Simulation summary

| crystal | symmetry | case | theory | remark | calculated band gap [eV] | experimental value |
|---|---|---|---|---|---|---|
| lithium thiogallate (LiGaS2) | I-42d | - | GW (G0W0 from r2SCAN) | - | 4.88 | LiGaS2 (Pna21): band gap 4.15 eV |
| Hg4 Mg1 Se4 Te2 Zn1 | Cm | at 4 GPa | HSE06 | - | 0.92 | - |
| Cu2 In4 P1 Sb1 Te4 | C222 | - | r2SCAN0 | - | 1.61 | - |
| HfTiZnCu | P4mm | on the lattice of HfTiAuCu | HISS | - | 0.00 | - |
| Cu2ZnSnS4 | I-4 | +3.6% biaxial strain in the (001) plane, other dimensions held | HSE06 | - | 1.26 | - |
| Ga1 In1 Li2 O4 | I-4 | at 6 GPa | GLLB-SC | - | 4.83 | - |
| hafnium silicate (HfSiO4) | I41/amd | +2% biaxial strain in the (100) plane, other dimensions held | RS-DDH | - | 7.86 | unstrained HfSiO4 (amorphous): band gap 6.0 eV |
| CaTiCu2 | P4/mmm | - | HSE06 | - | 0.00 | - |
| Au2 Co1 O2 S2 Sr2 | I4/mmm | - | HSE06 | - | 0.00 | - |
| Ag2 Pd1 | P-3m1 | on the lattice of PdZn2 | revTPSS | - | 0.00 | - |
| Ca2 O10 Si1 Sn1 Ti2 | C2 | +0.75% biaxial strain in the (010) plane | DSH | - | 5.78 | - |
| Hf1 Re1 Ti2 | Immm | - | HSE06 | - | 0.00 | - |
| Al4 As1 P1 Sb2 | Pmm2 | - | mTASK | - | 2.07 | - |
| Cd2PdCuP2 | P-6m2 | - | HSE06 | - | 0.00 | - |
| Ru2 Sn1 Zr1 | Fm-3m | -1% biaxial strain in the (001) plane | HISS | doubtful | 0.75 | - |
| Bi1 Nb2 V1 | P4/mmm | - | r2SCAN+SOC | - | 0.00 | - |
| Ba1 O8 P2 Si1 | C2/m | -2% uniaxial strain along [010] | PBEsol | - | 5.51 | - |
| Al3 As2 In1 P2 | Amm2 | - | HSE06 | - | 1.61 | - |
| Ir1 La2 | Pnnm | - | rev-vdW-DF2 | - | 0.00 | - |
| N1 Ru1 Ta2 | P-6m2 | - | HSEsol | - | 0.00 | - |
| CoSb2-type iridium pernitride | - | +2.4% biaxial strain in the (010) plane, other dimensions held | r2SCAN+D3(BJ)-ATM | - | 0.33 | - |
| Cs1 F6 Ge1 Li1 | P312 | on the lattice of RbLiGeF6 | B3LYP+SOC | - | 8.58 | - |
| sulfur trioxide (SO3) | P21/c | +1% biaxial strain in the (010) plane | LDA | - | 5.48 | - |
| Bi3 Co4 Mn3 Ru2 | Imm2 | - | HSE12s | - | 0.00 | - |
| Pd5 Zn1 | Cmmm | - | optB86b-vdW | - | 0.00 | - |
| L21 TiFe2Sn | - | - | PBEsol+DMFT | - | 0.00 | - |
| Nb5Fe | Cmmm | on the lattice of V5Fe | HISS | - | 0.00 | - |
| 3R-silver gallium oxide | - | -3% uniaxial strain along [0001], other dimensions held | B3LYP | - | 2.67 | unstrained AgGaO2 (R-3m): optical gap 2.38 eV (optical onset) |
| Mg2 S3 Zn1 | P63/mcm | - | TASK | - | 3.60 | - |
| Co1 Zn1 Zr1 | Cmcm | - | OFR2 | - | 0.00 | - |
| TiNb | Cmmm | - | PBEsol+SOC | - | 0.00 | - |
| GeBi2Se4 | R-3m | at 0.5 GPa | RS-DDH | - | 0.59 | - |